Calculated properties

Calculations on rhombohedral Na5Ag3F8 (R-3m) with HSE yield a calculated direct gap Eg^dir of 3.79 eV.
Calculations on Na2HfF6 (R3) with HSE yield a calculated VBM–CBM gap of 9.32 eV.
Calculations on rhombohedral Ce2CoNi3 (R-3m) with GGA-PBE yield a V/N of 15.3 Å3/atom.
With r²SCAN, we obtain for NiCo2S2 (C2) a V/N of 13.2 Å3/atom.
Calculations on rhombohedral Ra2BiTaO6 (R-3m) with HSE yield a calculated direct gap Eg^dir of 2.89 eV, a density of 9.46 g/cm³ and an energy relative to the most stable decomposition products of 31 meV/atom.
With r²SCAN, we obtain for tetragonal FeSb2 (I4/mcm) a max. atomic moment of 2.84 μ_B, a magnetization of 0.50 T, an absolute spin polarisation at the Fermi level of 26 % and a magnetic energy difference ΔE = E_other − EFM (lowest-energy other order) of 64 meV per magnetic atom.
Calculations on Ag2BiSbSe4 (Imma) with r2SCAN+rVV10 yield a density of 7.47 g/cm³, an energy relative to the most stable decomposition products of 9 meV/atom and an atomisation energy per atom of 3.08 eV atom⁻¹.
Calculations on rhombohedral Ho2Ir5B2 (R-3m) with GGA-PBE yield a bulk modulus K of 219 GPa.
With r2SCAN+U, we obtain for monoclinic VW3O6 (Pc) a max. atomic moment of 1.63 μ_B, a magnetization of 0.00 T and a magnetic energy difference ΔE = E_other − EFM (lowest-energy other order) of -269 meV per magnetic atom.
Calculations on orthorhombic K2Ag2HfTe4 (C222) with r2SCAN+rVV10 yield a V/N of 33.0 Å3/atom.
With HSE, we obtain for cubic double perovskite Ba2YBiO6 a calculated direct gap Eg^dir of 3.84 eV.
With HSE, we obtain for orthorhombic Cs2Pd3Se4 (Fmmm) a calculated direct gap Eg^dir of 2.14 eV.
With r2SCAN+rVV10, we obtain for orthorhombic Cu4NbS4Cl (Ima2) a heat of formation of -0.66 eV atom⁻¹.
With HSEsol, we obtain for monoclinic RaAl2Se4 (P2/m) a V/N of 31.4 Å3/atom.
With HSEsol, we obtain for tetragonal CsNaCdTe2 (I-4m2) a calculated VBM–CBM gap of 1.94 eV.
With GGA-PBE, we obtain for orthorhombic V2O3 (Cmc2_1) a V/N of 16.2 Å3/atom. Measurements on V2O3 (R-3c) find a volume of 9.86 Å³/atom (diffraction).
Calculations on La2GaGe2 (P4/mbm) with r²SCAN yield a V/N of 25.5 Å3/atom.
Calculations on monoclinic Pb2S4O6(SO4) (C2) with GGA-PBE yield a heat of formation of -1.15 eV atom⁻¹.
With r²SCAN, we obtain for trigonal CoBe5 (P-3m1) a density of 3.53 g/cm³, an energy relative to the most stable decomposition products of 67 meV/atom, an atomisation energy per atom of 4.04 eV atom⁻¹ and a total DOS at the Fermi energy of 0.28 per eV per atom. Measurements on CoBe5 (phase not stated) find a density of 3.446 g/cm³ (X-ray density).
Calculations on tetragonal Sr2CdBeTe4 (I-42m) with r2SCAN+rVV10 yield a heat of formation of -1.13 eV atom⁻¹.
Calculations on orthorhombic SrMgZn (Pnma) with GGA-PBE yield a V/N of 28.1 Å3/atom.
Calculations on monoclinic BaS2 (C2/c) with r2SCAN+rVV10, at 300 K with vibrations yield an equilibrium volume at 300 K (r2SCAN + phonons) of 29.59 Å3/atom. Experimentally, it has a volume of 29.04 Å³/atom (diffraction).
With r²SCAN, we obtain for hexagonal KPbSb (P6_3mc) a V/N of 38.3 Å3/atom.
With r²SCAN, we obtain for tetragonal KLiMnS2 (I-4m2) a heat of formation of -1.39 eV atom⁻¹.
With r²SCAN, we obtain for trigonal NaTh2O3F3 (P3) a heat of formation of -3.88 eV atom⁻¹.
Calculations on triclinic Rb2CuP3S9 (P-1) with HSEsol yield a magnetization M of 0.00 μB/atom.
With the RPA on formation and cohesion (on PBE's orbitals), we obtain for SrSnN2 (R-3m) an energy of formation from the elements within the RPA of -0.38 eV atom⁻¹ and a RPA cohesive energy of 3.94 eV atom⁻¹.
With r2SCAN+U, we obtain for rhombohedral Rb2Os2Mo6O27 (R-3) a heat of formation of -1.75 eV atom⁻¹.
Calculations on orthorhombic PtGeTe (Pmn2_1) with r2SCAN+rVV10 yield a V/N of 21.4 Å3/atom.
With diffusion Monte Carlo on cohesion (with LDA's fixed nodes), we obtain for orthorhombic LiCaSb (Pnma) a DMC atomization energy per atom of 3.11 eV atom⁻¹.
With r2SCAN+rVV10, we obtain for tetragonal Li7Sn3Te3I7 (P4/mmm) a density of 4.80 g/cm³, an energy relative to the most stable decomposition products of 29 meV/atom and an atomisation energy per atom of 2.98 eV atom⁻¹.
With r²SCAN, we obtain for double perovskite Sr2HoRuO6 (remark: 4f moments left out) a magnetization M of 0.00 μB/atom.